Computed values

* ZnO, -1% [0001] uniaxial strain: PBE (remark: without LO-TO splitting) highest Γ-point phonon frequency 513 1/cm [observed: unstrained ZnO (P63mc): highest zone-centre phonon = 551.7 cm⁻¹ (single crystal, 10 K, inelastic neutron scattering)]